r2SCAN gives CaZrF6 in R-3 (on the lattice of CaTiF6) an avg. NN distance rNN of 2.040 angstrom and a Zr-site bond length averaged over the 6 nearest neighbours of 2.012 angstrom. r2SCAN gives CaLi2Na2P2 in R-3m (remark: without LO-TO splitting) a maximum zone-center phonon frequency (no LO-TO splitting) of 410 cm-1. r2SCAN gives hexagonal Ga2S3 in P61 (+2% biaxial strain in the (0001) plane) (remark: without LO-TO splitting) a maximum zone-center phonon frequency (no LO-TO splitting) of 402 cm-1. As measured, unstrained Ga2S3 (Cc) has a highest zone-centre phonon of 411 cm⁻¹ (powder, infrared spectroscopy). DD-RSH-CAM gives Cs2PbSe2O8 in R-3m (on the lattice of Rb2PbSe2O8) a theoretical lowest direct bandgap of 7.307 eV. GFN1-xTB (tight binding) gives BeTe in P42/mnm (+2% uniaxial strain along [110], other dimensions held) a strain energy of 3.810 meV/atom and a stress along the uniaxial loading direction (positive for tension) of 2.671 GPa. r2SCAN gives AlMo3V6Zn2 in Immm a density of states within about 0.4 eV of the Fermi energy of 0.938 states/eV per atom, a VRH shear modulus G of 49.58 GPa, a Young's modulus (Voigt–Reuss–Hill average) of 137.1 GPa, a maximum zone-centre phonon frequency ω_max of the modelled cell of 370.6 cm-1, a ΔE_mix vs. Fm-3m V2MoAl and Fm-3m V2MoZn of -1.222 meV/atom and a VRH Poisson's ratio of 0.382. r2SCAN gives Be4SO3 in P-43m a volume of 8.6 Å^3/atom. PET-OMat-S (machine-learned potential) predicts that PRbSn in P3m1 (remark: without LO-TO splitting) has a maximum zone-center phonon frequency (no LO-TO splitting) of 289 cm-1. SevenNet-0 (machine-learned potential) gives IO5Sr2 in C2 a VRH shear modulus G of 22.34 GPa, a Young's modulus (Voigt–Reuss–Hill average) of 59.50 GPa, a VRH Poisson's ratio of 0.332, a speed of sound (longitudinal, polycrystalline) of 4.584 km/s, a S-wave velocity of the polycrystalline material of 2.301 km/s and a Debye temperature ΘD from the average sound velocity of 289.0 K. DD-r2SCANH gives CdMgS4Zn2 in P-42m ((001) biaxial strain, ε∥ = +2%, ε⊥ = 0) a theoretical Eg of 3.62 eV. mBEEF predicts that Sc2SiO5 in I41/amd has an E_form of -3.56 eV per atom. r2SCAN+D3(BJ) predicts that GaInS3 in Cmc2_1 (remark: without LO-TO splitting) has a maximum zone-center phonon frequency (no LO-TO splitting) of 394 cm-1. PBEsol predicts that AlPt3 in Pm-3m (remark: without LO-TO splitting) has a maximum zone-center phonon frequency (no LO-TO splitting) of 222 cm-1. HSE06 predicts that SnTi2Se6 in C2/m has a theoretical lowest direct bandgap of 0.789 eV. BEEF-vdW gives AgRbS4Y2 in P-6m2 (remark: without LO-TO splitting) a maximum zone-center phonon frequency (no LO-TO splitting) of 306 cm-1. MVS gives TlSnI3 in R-3 a hole effective mass mh* harmonically averaged over directions of 0.467 m_e. SevenNet-0 (machine-learned potential) predicts that AsGdOZn in R-3m has a VRH shear modulus G of 28.15 GPa, a Young's modulus (Voigt–Reuss–Hill average) of 75.54 GPa, a C11 of 127.6 GPa, a C12 of 57.69 GPa, a C13 of 54.60 GPa and a C33 of 127.4 GPa. HSE03 gives NbO5V in Ama2 a VRH shear modulus G of 10.38 GPa, a Young's modulus (Voigt–Reuss–Hill average) of 29.48 GPa, a maximum zone-centre phonon frequency ω_max of the modelled cell of 1077 cm-1, a ΔE_mix vs. Cc V2O5 and Cc Nb2O5 of -30.82 meV/atom, a VRH Poisson's ratio of 0.421 and a speed of sound (longitudinal, polycrystalline) of 5.354 km/s. r2SCAN gives CuGe2PdSc in I-4m2 (under biaxial strain of -1.2% in the (001) plane) a volume of 16.2 Å^3/atom. PBEsol gives δ-molybdenum mononitride in P6_3mc a volume of 9.8 Å^3/atom. As measured, MoN (P63mc) has a volume of 10.01 Å³/atom (diffraction). LDA gives GaNbO6Sr2 in I4/m a theoretical lowest direct bandgap of 3.612 eV. In the lab, it shows a band gap of 3.8 eV (powder, diffuse reflectance). r2SCAN predicts that BaNiGa2 in R-3m (on the lattice of BaIrGa2) has a ρλ figure of merit for basal-plane transport of 10.58 10⁻¹⁶ Ω m² and a ρ0λ along c of 24.61 10⁻¹⁶ Ω m². MACE-MPA-0 (machine-learned potential) predicts that SSeTe2Zn4 in P3m1 has a VRH shear modulus G of 20.88 GPa, a Young's modulus (Voigt–Reuss–Hill average) of 54.71 GPa, a C11 of 75.69 GPa, a C12 of 37.21 GPa, a C13 of 27.68 GPa and a C33 of 95.93 GPa. r2SCAN predicts that Mo2Ru3Ni in P-6m2 (+2.25% shear strain between [11-20] and [1-100]) has a magnetization M of 0.13 μ_B/atom.